formula  space group  functional  remark  calculated energy band gap [eV]  observed
MnGa₂O₄  Imma, no. 74  hybrid DFT (HSE06)  -  1.33  -
Rb₂Cu₂SnTe₄  C2/c, no. 15  hybrid DFT (HSE06)  -  1.28  -
CsGaS2-mC16  C2/c  DD-r²SCANH with spin-orbit coupling  -  5.48  -
MoPt2-type VPt₂  Immm, no. 71  DFT (r2SCAN)  -  0.00  -
TeO₂  P2₁2₁2₁, no. 19  hybrid DFT (HSE06)  -  4.26  TeO2 (α, P41212): optical gap 3.75 eV
MgCdSeS  P3m1, no. 156  hybrid DFT (HSE06)  -  2.42  -
Mg₃NiO₄  R-3m, no. 166  hybrid DFT (HSE06)  -  5.17  -
WRu₃  P-6m2, no. 187  r²SCAN+rVV10  -  0.00  -
K₂Zn₃GeP₄  Cm, no. 8  r²SCAN+rVV10  -  0.00  -
trigonal Y₂O₂S  -  hybrid DFT (HSE06)  -  4.12  band gap 4.8 eV
MgAlO(BO₃)  Pnma, no. 62  DD-r²SCANH  -  8.60  -
ilmenite CdTiO₃  -  HSE06+D3  -  4.75  CdTiO3 (R-3): band gap 4.03 eV (film, 174.85 nm, UV-Vis transmission)
Cu₂SiS₃  Cmc2₁, no. 36  B3LYP  -  2.72  Cu2SiS3 (phase not stated): band gap 2.56 eV
HoAl₃Cl₁₂  P3₁12, no. 151  DD-RSH-CAM  4f levels left out  8.47  -
AgMg₂GaTe₄  Pmn2₁, no. 31  hybrid DFT (HSE06)  -  2.23  -
BaCaGa₄O₈  Imm2, no. 44  hybrid DFT (HSE06)  -  4.89  -
MgTe  F-43m, no. 216  DD-r²SCANH with spin-orbit coupling  -  3.85  band gap 3.5 eV (quoted in the Experimental column of Table 1)
Dy2MgTiO6  P21/c  PBE0  4f levels left out  5.82  -
stillwellite-type PrGeBO₅  P3₁, no. 144  hybrid DFT (HSE06)  4f levels left out  6.06  -
ZrCoBi  F-43m, no. 216  hybrid DFT (HSE06)  -  1.31  -
ScInS₃  Cmc2₁, no. 36  hybrid DFT (HSE06)  -  2.65  -
cubic ZrV₂O₇  Pa-3, no. 205  r²SCAN+U  -  3.01  optical gap 2.05 eV (ceramic, 298 K, UV-vis absorption)
Mg2CdZn2Se5  Imm2  G0W0 with spin-orbit coupling  -  2.83  -
Sc₄Ge₃O₁₂  P-1, no. 2  DD-RSH-CAM with spin-orbit coupling  -  6.49  -